| compound | symmetry | case | method | result | experimental value |
|---|---|---|---|---|---|
| sodium bromate (NaBrO₃) | P2₁3 | - | LAK | bulk modulus K 39 GPa | bulk modulus 29.96 GPa (cubic, single crystal, 298 K, Hill average of single-crystal constants, adiabatic, ultrasonic pulse) |
| bcc cesium | - | - | BEEF-vdW | atomic volume 123 Å³/atom | volume 110.45 Å³/atom (5 K, diffraction) |
| Pd2TiIn | Fm-3m | - | revPBE+D3 | spin moment per Ti atom 0.00 μB | - |
| KSb | P21/c | - | vdW-DF-cx | theoretical electronic band gap 0.7 eV | band gap 0.9 eV |
| PbAlO(BO3) | Pnma | - | PBE0, Reuss's bound, as under hydrostatic pressure | bulk modulus K 75 GPa | - |
| CdCl2-type nickel iodide | R-3m | - | r2SCANh | theoretical direct band gap 2.38 eV | NiI2 (P-3m1): band gap 1.76 eV (film, 2 layers, 2 K, scanning tunnelling spectroscopy) |
| Na2WO4 | Fd-3m | on the r2SCAN structure | RPA | enthalpy of formation -2.3 eV/atom | formation enthalpy -369 kcal/mol, or -2.29 eV/atom (298 K) |
| orthorhombic SiP | Cmc21 | - | rev-vdW-DF2 | a-axis length 3.528 Å; b-axis lattice constant 20.588 Å; c-axis lattice parameter 13.571 Å | a = 3.526, b = 20.563, c = 13.666 Å (293 K, diffraction, on the paper's own axes) |
| Cu3CdTi4O12 | Im-3 | - | GGA-PBE | a-axis length 7.453 Å | a = 7.384 Å (ceramic) |
| zinc-blende BP | F-43m | - | B3LYP | theoretical direct band gap 4.83 eV | BP (F-43m): smallest direct gap 4.25 eV (film, photo- and electroreflectance) |
| Na₂In₂GeS₆ | Cc | - | PBE0 | a-axis length 12.179 Å; b-axis lattice constant 7.986 Å; c-axis lattice parameter 12.423 Å; angle β between lattice vectors a and c 108.46 ° | a = 12.165, b = 7.821, c = 12.236 Å (single crystal, 293 K, single-crystal X-ray diffraction, on the paper's own axes) |
| LiSrBO3 | P21/c | - | HSEsol | theoretical direct band gap 6.49 eV | - |